In the lab, unstrained HgO (Imm2) shows a volume of 16.13 Å³/atom (diffraction). At the BLYP+D3(BJ) level, cinnabar-type HgO (+1.5% biaxial strain in the (11-20) plane) shows a V/N of 17.5 A^3/atom.